Computed values

- SrO [P6222]: r2SCAN formation energy -2.76 eV/atom [measured: SrO (Fm-3m): formation enthalpy -592 kJ/mol (298 K)]
- La2Yb2Te5 [C2/m, No. 12]: r2SCAN volume 36.9 Å³/atom
- Ba2InF7 [P4/mbm]: r2SCAN volume 19.0 Å³/atom
- ErZrSbO5 [Pbcn, No. 60]: r²SCAN+rVV10 density 7.06 g/cm³, energy above competing phases 36 meV/atom
- ScGaHfO5 [P21/m]: r2SCAN density 6.36 g/cm³, energy above competing phases 30 meV/atom, cohesive energy 6.68 eV/atom
- Nb2Fe [P4_2/mnm, No. 136]: r2SCAN lowest optical vibration at Γ 67 cm⁻¹, highest vibration at Γ, without the longitudinal shift 283 cm⁻¹
- Sc2NbO5 [Pnnm, No. 58]: r2SCAN formation energy -3.40 eV/atom
- SnV2O6 [P-31m]: PBEsol+DMFT at 600 K magnetic ions' share of the states at the poorer edge of the gap by DMFT, taken as 0 if there is no gap or a wide band sets it 0.00 %
- Ca2Ru3O8 [C2/m, No. 12]: r2SCAN shear modulus 48 GPa, Young's modulus 128 GPa
- Li6SbOF(100) surface [F-43m, No. 216]: r²SCAN+rVV10 surface energy 0.57 J/m2
- Pd5Ag2Si3 [P21/m]: r2SCAN formation energy -0.47 eV/atom
- Ta2Co3Si [Cmcm]: r2SCAN density 12.52 g/cm³, energy above competing phases 21 meV/atom, cohesive energy 6.18 eV/atom, states at Fermi level 0.91 per eV per atom
- Ga [P42212], no spin: r2SCAN volume 19.5 Å³/atom [measured: Ga (Cmcm): volume 18.63 Å³/atom (220 K, diffraction)]
- AlSi3 [Imma]: r2SCAN density 2.41 g/cm³, energy above competing phases 26 meV/atom, cohesive energy 4.37 eV/atom, states at Fermi level 0.10 per eV per atom
- MnSc2HfSe6 [P31c, No. 159]: r²SCAN+rVV10 volume 23.6 Å³/atom
- Mn2AsTe [P-6m2, No. 187]: r2SCAN shear modulus 22 GPa, Young's modulus 59 GPa